Computed values

- In4SbP3 (P-43m), antimony-site germanium, 1 out of 4: MACE-MPA-0 (machine-learned potential) substitutional energy 0.2 eV
- TiNbAl6 (C2/m), aluminum-site germanium (next to 8 Al, 1 Nb and 3 Ti), 1 out of 18: r2SCAN substitutional energy 0.2 eV
- pyrochroite H2MnO2, 2D form, 2L: LDA+U (remark: not the ground state) electron affinity 1.2 eV
- MgTi2O4 (Cmcm): revPBE atomic volume 10 Å3/atom
- orthorhombic ZnSiN2 (Pna21): LDA ρ_calc 5.016 g/cm^3, average nearest-neighbor distance ⟨dNN⟩ 1.803 Å, lattice constant a 5.207 Å, b-axis lattice constant 6.186 Å, c 4.995 Å, mean Si–neighbor distance (4 nearest neighbors) 1.743 Å [experimental value: a = 5.246, b = 6.28, c = 5.022 Å (powder XRD, on the paper's own axes)]
- Ga4SeS3 (P3m1), neutral antisite sulfur on the selenium sublattice, 32 atoms per supercell: PBE+D3(BJ) average outward displacement of the defect's nearest neighbors -0.027 Å, largest host-atom relaxation distance 0.027 Å
- CsRbClI (Cmm2): PET-OMAD-S (machine-learned potential) atomic volume 37 Å3/atom
- CoNiSi4 (R-3m): PBE electronic DOS in a window of about ±0.4 eV centered on the Fermi energy 0.182 states/eV per atom